| Formula | Symmetry | Case | Method | Remark | Calculated bandgap energy [eV] | experiment |
|---|---|---|---|---|---|---|
| YSc$_2$Ga$_2$N$_5$ | I4/mmm | - | hybrid DFT (HSE06) | - | 1.28 | - |
| ordered CsCaBr$_{2.5}$Cl$_{0.5}$ | Amm2 | - | hybrid DFT (HSE06) | - | 5.81 | - |
| HgP$_2$ | P6$_3$/mmc | under 2 GPa pressure | rVV10 | doubtful: the gap is so narrow that the bands may be crossed or inverted | 0.11 | - |
| Fe$_6$ZnGe | P4/mmm | +1.6% (001) biaxial strain | AM05 | - | 0.00 | - |
| Ca$_2$Pd$_2$In | Immm | - | DFT (r2SCAN) | - | 0.00 | - |
| ZrAuAl | P6$_3$/mmc | under uniaxial strain of +1.5% in the [11$\bar{2}$0] direction | DFT (LDA) | - | 0.00 | - |
| Au$_3$CuAg$_2$ | C2/m | under uniaxial strain of +3% in the [010] direction | DFT (r2SCAN) | - | 0.00 | - |
| NaTaOCl$_4$ | C2 | - | HSE06+D3(BJ) | - | 4.07 | - |
| CdSc$_4$C$_2$S | P$\bar{6}$m2 | - | hybrid DFT (HSE06) | - | 0.00 | - |
| Cs5F4I | C2/m | - | DFT (PBEsol) | - | 3.31 | - |
| ordered Sn$_{0.4}$Ge$_{0.6}$Se$_{0.4}$Te$_{0.2}$S$_{0.4}$ | Cm | - | hybrid DFT (HSE06) | - | 0.63 | - |
| In$_2$AlP$_2$As | Cm | - | DFT (PBEsol) | - | 0.88 | - |
| KSnSb | R3m | - | HSE12s | - | 0.78 | KSnSb (P63mc): optical gap 0.54 eV (from a Tauc plot for an indirect gap, at an unstated temperature, by diffuse reflectance) |
| L12 MnNi$_3$ | Pm$\bar{3}$m | under uniaxial strain of +2% in the [001] direction | DFT (PBEsol) | - | 0.00 | unstrained MnNi3 (ordered fcc, Pm-3m): band gap 0 eV (metallic, no gap) |
| ordered Sc$_{0.5}$In$_{0.5}$N | R3m | - | hybrid DFT (HSE06) | - | 1.93 | - |
| ZrRh$_2$Au | P4/mmm | - | TM | - | 0.00 | - |